| Crystal | Space group | System | Functional | Remark | Result | observed |
|---|---|---|---|---|---|---|
| elpasolite Cs2KAlF6 | - | - | r2SCAN | - | volume 17.4 Å³ per atom | - |
| LaBiO2Cl2 | P4/nmm | - | r2SCAN | - | density 6.47 g/cm³; energy above competing phases 19 meV/atom; cohesive energy 4.86 eV/atom | - |
| AsO2 (arsenic dioxide) | Pnma | - | r2SCAN | - | density 4.24 g/cm³; energy above competing phases -6 meV/atom; cohesive energy 4.09 eV/atom | - |
| Li9Sr2Cu2N5 | Cmmm | - | r2SCAN | - | net magnetic moment 0.00 μB per atom | - |
| BaAlSi | P-6m2 | - | r2SCAN+rVV10 | - | field gradient Vzz at Al 0.51 10²¹ V/m²; asymmetry η of the gradient at Al 0.00; frequency of ²⁷Al's highest NQR line 0.54 MHz; quadrupole coupling of ²⁷Al 1.79 MHz | - |
| Ag2BeGeTe4 | I-4 | gap: HSE06, wavelength: 589, thickness: 500 | r2SCAN+rVV10 with independent particles and HSE06's gap, at long wavelengths | - | long-wave refractive index by independent particles 3.22; long-wave birefringence by independent particles 0.019 | - |
| Li2SiO3 (lithium metasilicate) | Cmc2_1 | - | r2SCAN+rVV10 | - | lowest optical vibration at Γ 210 cm⁻¹; highest vibration at Γ, with the longitudinal shift 1151 cm⁻¹; mean frequency of the polar vibrations 429 cm⁻¹ | - |
| LaAcPt2Si2 | P-6m2 | - | anisotropic Eliashberg theory in PBEsol | - | superconducting temperature by anisotropic Eliashberg theory 7.5 K | - |
| LuAc2CoO6 | R-3 | - | r2SCAN+U | - | volume 13.2 Å³ per atom | - |
| L12 TiPt3 | Pm-3m | - | r2SCAN | - | volume 15.1 Å³ per atom | volume = 14.80 Å³/atom (diffraction) |
| HgBr | I4/mmm | - | HSE06+D3 | - | net magnetic moment 0.00 μB per atom | - |
| NaHoIn6 | P4/mmm | - | r2SCAN | 4f moments left out | net magnetic moment 0.00 μB per atom | - |
| Ba2SrZr2O7 | I4/mmm | - | HSE06 | - | theoretical least direct gap 4.97 eV | - |
| AlSiP3 | Pnma | - | r2SCAN | - | density 2.76 g/cm³; energy above competing phases 12 meV/atom; cohesive energy 4.06 eV/atom | - |
| TlLuSi2O7 | C2 | - | r2SCAN | - | static dielectric constant 9.9 | - |
| Lu2CBr2 | R-3m | - | r2SCAN+D4 | - | holes' least distance to the next band, among the states near their edge 0.00 eV; hole mass in the lightest direction 1.11 mₑ; hole mass in the heaviest direction 26.56 mₑ; holes' distance to the next band at their edge 0.00 eV; mean electron mass within the layers 0.35 mₑ | - |